Formula & Space group & Case & Functional & Remark & Result & experiment \\
\hline
trigonal NbLiO$_{3}$ & - & - & r2SCAN & - & maximum thickness-extensional electromechanical coupling k_t² 28.5 %; largest d$_{33}$ over all crystal orientations 42.6 pC/N; maximum longitudinal piezoelectric constant e$_{33}$ 4.77 C m⁻²; maximum e$_{31}$,f 4.57 C m⁻²; maximum piezoelectric voltage constant g$_{33}$ 75.3 mV m/N; maximum energy harvesting figure of merit e$_{31}$,f²/ε 48.3 GPa & - \\
orthorhombic CuSrO$_{2}$ & - & - & vdW-DF-cx & - & ΔE$_{f}$ -1.84 eV/atom & - \\
Ba2HgO3 & P-6m2 & - & r²SCAN+rVV10 & without LO-TO splitting & maximum zone-center phonon frequency (no LO-TO splitting) 664 cm-1 & - \\
CdNaP & No. 62 & - & HSE06 & - & net spin moment 0.00 Bohr magnetons per atom & - \\
KCaBi & P4/nmm & - & r²SCAN+rVV10 & - & ΔE$_{f}$ -0.86 eV/atom & - \\
Ba2ZnF6 & I4/mmm & - & r²SCAN+rVV10 & - & pressure dependence of the mean index of refraction d⟨n⟩/dP 4.96 10⁻³ per GPa; maximum stress-optic constant C 1.3 per TPa; maximum M$_{2}$ (longitudinal acoustic mode) 1.83 10⁻¹⁵ s³/kg; maximum Brillouin figure of merit n⁷p²/(ρv) 44.2 10⁻⁹ m² s/kg & - \\
SiAsBr & P3m1 & - & r²SCAN+D4 & - & density 3.88 g/cm^3 & - \\
Mo$_{3}$MgSeS$_{3}$ & No. 1 & - & r2SCAN & - & cell volume per atom 18.5 A^3/atom & - \\
Ba$_{4}$H$_{4}$ICl$_{3}$ & No. 99 & - & r2SCAN & - & electronic dielectric permittivity ε$_{el}$ (r2SCAN meta-GGA) 3.58 & - \\
AgAsSe$_{2}$ & No. 166 & - & HSE06 & - & calculated smallest valence-to-conduction band separation at the same k-point 1.18 eV; density 6.59 g/cm^3; decomposition energy ΔE$_{d}$ (compound minus competing phases) 105 meV per atom & AgAsSe2 (rocksalt (B1), Fm-3m): band gap 0.9 eV \\
Bi$_{3}$Sc & No. 166 & - & r²SCAN+rVV10 & - & cell volume per atom 30.5 A^3/atom & - \\
AuRb & No. 225 & - & r²SCAN+rVV10 & - & cell volume per atom 40.1 A^3/atom & AuRb (Pm-3m): volume 34.64 Å³/atom (diffraction) \\
Ga$_{2}$CaSiO$_{6}$ & No. 5 & - & DD-r²SCANH with spin-orbit coupling & - & bandgap difference (lowest direct − fundamental, DD-r2SCANH) 0.18 eV & - \\
PbMg$_{2}$P$_{2}$ & No. 194 & - & r2SCAN & - & ΔE$_{f}$ -0.49 eV/atom & - \\
NiLaC$_{2}$ & No. 38 & - & r2SCAN & - & electrical resistivity of a square nanowire 8 nm wide at room temperature (r2SCAN) 72.1 uOhm cm & - \\
FeMoTi$_{2}$ & No. 225 & - & r2SCAN & - & density 7.02 g/cm^3; decomposition energy ΔE$_{d}$ (compound minus competing phases) 103 meV per atom; atomisation energy per atom 4.99 eV/atom; electronic density of states at the Fermi level N(E$_{F}$) 1.05 per eV per atom & - \\
BaTh4P5 & R-3m & - & r2SCAN & - & net spin moment 0.00 Bohr magnetons per atom & - \\
Ir$_{3}$RuB & No. 156 & - & PBEsol & - & current spin polarization P (majority minus minority) 0.0 % & - \\
Ga$_{2}$K$_{2}$Sb$_{2}$O$_{7}$ & No. 147 & gap: G0W0 & G₀W₀@r²SCAN & - & calculated smallest direct gap from G₀W₀, neglecting the electron–hole interaction 5.74 eV & - \\
marcasite-type OsSb$_{2}$ & - & - & DD-r²SCANH with spin-orbit coupling & - & calculated bandgap energy 0.81 eV & band gap 0.2 eV \\
ReO$_{2}$F$_{2}$ & No. 123 & - & r²SCAN+rVV10 & the magnetic order is undecided & site magnetic moment (max.) 0.31 μB; J$_{s}$ 0.09 T; absolute spin polarisation at the Fermi level 70 %; energy of the lowest non-ferromagnetic order relative to the ferromagnetic state 0.0 meV per magnetic atom & - \\
HBrO & No. 19 & - & r²SCAN+rVV10 & - & cell volume per atom 18.4 A^3/atom & - \\
AgLi$_{2}$Si$_{2}$ & No. 141 & - & PBEsol & - & logarithmic average phonon frequency ω$_{log}$ 20.2 meV; electron–phonon coupling constant times mean square phonon energy 240 meV² & - \\
NbZr$_{2}$NaN$_{4}$ & No. 65 & - & r2SCAN & - & net spin moment 0.00 Bohr magnetons per atom & - \\
wurtzite-stannite CdCu$_{2}$GeS$_{4}$ & No. 31 & - & r²SCAN+rVV10 & - & calculated smallest valence-to-conduction band separation at the same k-point 0.83 eV & band gap 2.05 eV (orthorhombic wurtzite-like, quoted from earlier experiment) \\
BiCaO$_{2}$Br & No. 11 & - & HSE06 & - & ΔE$_{f}$ -1.97 eV/atom & - \\
Sn$_{2}$Sb$_{2}$Te$_{5}$ & No. 166 & - & r²SCAN+rVV10 & - & density 6.31 g/cm^3; decomposition energy ΔE$_{d}$ (compound minus competing phases) 6 meV per atom; atomisation energy per atom 2.98 eV/atom & - \\
AlCoNa$_{2}$O$_{4}$ & No. 10 & - & r²SCAN+rVV10 & - & cell volume per atom 9.2 A^3/atom & - \\
Sn$_{2}$PbLi$_{2}$ & No. 139 & - & r²SCAN+rVV10 & - & density 6.78 g/cm^3; decomposition energy ΔE$_{d}$ (compound minus competing phases) 100 meV per atom; atomisation energy per atom 2.83 eV/atom; electronic density of states at the Fermi level N(E$_{F}$) 0.39 per eV per atom & - \\
ordered Cs$_{0.2}$Na$_{0.4}$Li$_{0.4}$Cl & No. 38 & - & r2SCAN & - & ΔE$_{f}$ -2.08 eV/atom & - \\
ordered K$_{0.5}$Na$_{0.5}$N$_{3}$ & No. 124 & - & r2SCAN & - & high-frequency relative permittivity 2.58; minimum optical vibrational frequency 76 cm-1; highest zone-centre vibrational frequency including the LO shift 2177 cm-1; polar coupling factor 1/ε(∞) − 1/ε(0) 0.247 & - \\
Nb$_{3}$Pb$_{2}$RbO$_{10}$ & No. 7 & - & r2SCAN & - & ΔE$_{f}$ -2.49 eV/atom & - \\